Computed values

Crystal; Symmetry; System; Method; Remark; Result; measured
YMoB3; P21/m; -; r²SCAN; -; formation energy -0.65 eV/atom; -
Ti3SnO; No. 63; (130) surface plane; r²SCAN; -; work function 3.93 eV; -
Ruddlesden–Popper Sr3Ti2O7; I4/mmm; -; derived from a search for surface states (r²SCAN); -; share of the crystal's semilocal gap that the face keeps 98 %; -
Y3Pt4Si4; No. 71; -; r²SCAN; -; formation energy -1.22 eV/atom; -
LaNiGa; P21/c; -; r²SCAN; -; bulk modulus 65 GPa; -
Mg3CdS4; R-3m; -; r²SCAN+rVV10; -; calculated band gap 2.42 eV; -
Sr2Pt7AlP3; No. 119; -; r²SCAN; -; volume 17.4 Å³/atom; -
zirconium(IV) molybdate; No. 12; -; r²SCAN+D4; -; "density 3.93 g/cm³; energy above competing phases 14 meV/atom"; ZrMo2O8 (monoclinic, C2/c): density 4.771 g/cm³ (powder, X-ray density, X-ray diffraction)
La3Pd4P4; Immm; (103) surface; r²SCAN; -; surface energy 1.13 J/m2; -
C15 YbNi2; -; -; r²SCAN; -; volume 14.6 Å³/atom; volume 14.91 Å³/atom (diffraction)
MnFe4Ge; Cmmm; (131) surface; r²SCAN; -; surface energy 1.90 J/m2; -
Hf4CO; P21/c; interstitial Cl; r²SCAN; with one O atom pushed out of its site; volume that one added Cl atom takes up 12.4 Å³; -
Pd3Pt2; No. 139; (105) surface plane; r²SCAN; -; surface energy 1.60 J/m2; -
Mn2FePb3; No. 65; (010) surface plane; r²SCAN; -; surface energy 0.73 J/m2; -
MnCoNiSn; P4/nmm; -; r²SCAN; -; "density 8.94 g/cm³; energy above competing phases -19 meV/atom; cohesive energy 4.19 eV/atom; states at Fermi level 0.33 per eV per atom"; -
La2MgGeO6; No. 14; (11-2) surface plane; r²SCAN; -; surface energy 1.27 J/m2; -
BaBi2O6; No. 162; -; r²SCAN; -; "density 6.88 g/cm³; energy above competing phases -10 meV/atom; cohesive energy 4.12 eV/atom"; -
Sc2GaTe; Cmcm; neutral Ga vacancy; r²SCAN+rVV10; -; change of the net moment by a vacancy 1.96 μB; -
Ti3MoIr2; No. 164; -; r²SCAN; -; formation energy -0.86 eV/atom; -
TiCo2Al5; No. 139; (101) surface plane; r²SCAN; -; work function 4.58 eV; -
NiZr3N3; No. 123; (001) surface plane, sites: 1; RPA, on RPBE's structures; -; adsorption energy of H in the RPA -0.17 eV; -
YZrRu2; No. 123; (114) surface plane; r²SCAN; -; work function 3.38 eV; -
CrCd4Zn3Sn8Sb16; No. 82; -; r²SCAN+rVV10; -; net magnetic moment 0.12 μB/atom; -
ZnIn2SnO6; No. 146; -; HSE06; -; "calculated least direct gap 3.07 eV; density 7.03 g/cm³; energy above competing phases 45 meV/atom"; -
ErBi17Sc6O36; No. 1; ISPIN = 1; r²SCANh; 4f levels left out; calculated band gap 3.50 eV; -
A15 triniobium aluminide; -; -; r²SCAN+rVV10; -; volume 17.3 Å³/atom; -
Fe4Ni5; I4/mmm; (301) surface; r²SCAN; -; work function 4.92 eV; -
ScHf4N; No. 15; -; r²SCAN; -; calculated band gap 0.00 eV; -
MgRh2Ge; Fm-3m; (221) surface; r²SCAN; -; surface energy 1.52 J/m2; -
defect chalcopyrite mercury selenogallate; -; -; r²SCAN; -; "density 5.95 g/cm³; energy above competing phases -31 meV/atom; cohesive energy 2.93 eV/atom"; density 6.18 g/cm³ (defect chalcopyrite)
Fe5Co2; R-3m; -; OFR2; -; volume 11.2 Å³/atom; -
In2AlN3; No. 36; Mg atom occupying an Al lattice site (MgAl); the study of a defect (r²SCAN, against HSE06's band edges, with one trapped carrier's self-interaction removed); -; defect's formation energy in mid-gap, under the growth that favours it 1.48 eV; -